Within GGA-PBEsol, YAgS2 in P3m1, No. 156 is found to have a ΔEf of -1.38 eV per atom.
Cu2CdGeTe2Se2 in C2, No. 5 was studied in PET-OMAD-S (machine-learned potential), where its ΔEf equals -0.21 eV per atom.
HfTaGe in Fmmm, No. 69 was studied in DFT-LDA, where its ΔEf equals -0.55 eV per atom.
magnesium metasilicate (MgSiO3) in C2/m, No. 12 was studied in r²SCAN, where its ΔEf equals -3.07 eV per atom. When MgSiO3 (I) is measured, the formation enthalpy is -1548.9 kJ/mol (298.15 K, HF solution calorimetry).
AlGaTe3 in Cmc21, No. 36 was studied in r2SCAN+rVV10, where its ΔEf equals -0.42 eV per atom.
SrSnAs in Cmcm was studied in optB86b-vdW (remark: doubtful: it includes the strain energy of another functional's geometry), where its ΔEf equals -0.66 eV per atom.
GeSnC3 in R-3m, No. 166 was studied in r2SCAN+rVV10, where its ΔEf equals 0.88 eV per atom.
Within HSE, PdPtAgGa in I4/mmm, No. 139 is found to have a ΔEf of -0.57 eV per atom.
Cu3SnTe4 in I-42m, No. 121 was studied in DFT-LDA, where its ΔEf equals -0.09 eV per atom.
Within DFT-LDA, magnesium metagermanate (MgGeO3) in P21/m, No. 11 is found to have a ΔEf of -2.40 eV per atom. Experimentally, MgGeO3 (phase not stated) has a formation enthalpy of -1208.3 kJ/mol (298 K).
Within r²SCAN, ordered SnS0.2Te0.8 in C2/m, No. 12 is found to have a ΔEf of -0.27 eV per atom.
Within optB86b-vdW, Ga6P2As3Sb in P3m1, No. 156 is found to have a ΔEf of -0.26 eV per atom.
aluminum vanadate (AlVO4) in Cmcm, No. 63 was studied in SCAN (remark: doubtful: it includes the strain energy of another functional's geometry), where its ΔEf equals -2.89 eV per atom.
Within r2SCAN+D3(BJ)-ATM, α-rubidium azide is found to have a ΔEf of -0.23 eV per atom. As measured, it has a formation enthalpy of -0.2929 kJ/mol (thermochemical measurement).
Within GGA-PBEsol, Sn2Pb3Si3 in R3m, No. 160 is found to have a ΔEf of 0.26 eV per atom.
Within r²SCAN, Sr2La2O2S3 in C2/m, No. 12 is found to have a ΔEf of -2.86 eV per atom.
Within HSE, Rb2AlGaSiGe in Cm is found to have a ΔEf of -0.11 eV per atom.
Within r²SCAN, Na2MnSnSe4 in I-4, No. 82 is found to have a ΔEf of -0.94 eV per atom.
Within r²SCAN, Be2Zn3S4Se in I-4m2, No. 119 is found to have a ΔEf of -1.01 eV per atom.
Within DFT-LDA, ZrTiMoN3 in Imm2, No. 44 (remark: doubtful: it includes the strain energy of another functional's geometry) is found to have a ΔEf of -1.63 eV per atom.
ordered Hf0.5ZrTi0.5N in Pm, No. 6 was studied in r²SCAN, where its ΔEf equals -1.37 eV per atom.
Hf2WPt in Fm-3m, No. 225 was studied in GGA-PBEsol, where its ΔEf equals -0.49 eV per atom.
BaPdP in P63/mmc, No. 194 was studied in GGA-PBEsol, where its ΔEf equals -0.98 eV per atom.
Within PET-OMat-S (machine-learned potential), LiCN in R3m is found to have a ΔEf of -0.33 eV per atom. Measurements on LiCN (Pnma) find a formation enthalpy of -121 kJ/mol.